First-principles data

PBE run on ordered Ge0.75Sn0.25 (Cm) (remark: doubtful) finished: Hill shear modulus = 34.18 GPa, VRH Young's modulus = 83.74 GPa, Voigt-Reuss-Hill Poisson ratio ν_VRH = 0.225, Vickers hardness (empirical model) = 5.162 GPa, longitudinal sound velocity vl (polycrystalline) = 4.306 km/s, polycrystalline transverse sound velocity = 2.565 km/s
CHGNet 0.3.0 (machine-learned potential) run on MnNb2O6 (P42/mnm), -0.8% uniaxial strain along [110] finished: V/N = 12.3 Å³/atom [measured: unstrained MnNb2O6 (Pbcn): volume 11.73 Å³/atom (diffraction)]
PBE run on elpasolite caesium silver antimony chloride, -1.5% biaxial strain in the (001) plane finished: calculated electronic band gap = 1.31 eV
PBEsol run on Ni2PtFe (Pmma), +1.2% uniaxial strain along [100] finished: V/N = 12.0 Å³/atom
SevenNet-0 (machine-learned potential) run on Sn3TiTe8 (R-3m) finished: bulk modulus = 12 GPa
PW91 run on SnLa3 (Pm-3m) finished: V/N = 32.1 Å³/atom [measured: volume 33.65 Å³/atom (diffraction)]
PBE+U run on NiAgKO2 (Cccm) finished: V/N = 16.0 Å³/atom
LDA run on Al3ScO6 (R-3) finished: formation energy per atom = -3.40 eV/atom